Calculated properties

Task: estimate the r2SCAN result for MoNbS2Se2 in P3m1 (on the lattice of MoReS2Se2).
Answer: electronic density of states near the Fermi level (within about 0.2 eV) 0.444 states/eV per atom

Q: What does PBE give for Cd2SnO4 in Fd-3m (remark: doubtful: it includes the strain energy of another functional's geometry)?
A: The formation energy from the elements is -1.3 eV per atom.

Task: estimate the r2SCAN result for NaFeO$_{2}$ in No. 12.
Answer: largest atomic spin magnetic moment 4.078 μB
Experiment gives NaFeO2 (β, Pna21) an ordered moment of 4.2 μB (for Fe, 290 K).

Task: estimate the PET-OMat-S+D3(BJ) (machine-learned potential) result for willemite-II Si3N4 in I-43d (+1.5% uniaxial strain along [111], other dimensions held).
Answer: E$_{strained}$ − E$_{unstrained}$ 3.648 meV per atom and σ$_{uniaxial}$ (tensile > 0) 8.003 GPa

Q: What does PBE give for YGa$_{3}$N$_{4}$ in No. 7?
A: The electron effective mass is 0.21 mₑ.

Q: What does revTPSS give for LiPtF$_{6}$ in No. 148 (+1% uniaxial strain along [0001])?
A: The mean atomic volume is 13 Å^3/atom.

Q: What does PET-OMat-S (machine-learned potential) give for ScTlSe$_{2}$ in No. 166?
A: The lowest optical phonon frequency at Γ (imaginary shown as negative) is 42.64 cm⁻¹.

Task: estimate the PET-OMat-S (machine-learned potential) result for Al$_{6}$PAs$_{3}$Sb$_{2}$ in No. 156 (at 4 GPa).
Answer: mean atomic volume 24 Å^3/atom

Q: What does r2SCAN give for YBa2NbO6 in P4/mmm (on the lattice of ScBa2NbO6)?
A: The calculated band-gap energy is 0.2 eV.
Measurements on unstrained YBa2NbO6 (Fm-3m) find a band gap of 3.8 eV (powder, diffuse reflectance).

Task: estimate the rVV10 result for a sheet of TeMoO$_{6}$ (on the lattice of WMoO6) (remark: doubtful: the gap is so narrow that the bands may be crossed or inverted).
Answer: calculated band-gap energy 0.0 eV

Task: estimate the AM05 result for Pt$_{6}$GeSi$_{2}$ in No. 189 (+2% biaxial strain in the (0001) plane).
Answer: electronic density of states near the Fermi level (within about 0.2 eV) 0.205 states/eV per atom

Task: estimate the SevenNet-l3i5 (machine-learned potential) result for HfNbZrTiO$_{8}$ in No. 82 (+1.2% biaxial strain in the (001) plane).
Answer: E$_{strained}$ − E$_{unstrained}$ 3.879 meV per atom and average of the two in-plane principal stresses (tension taken as positive) 4.537 GPa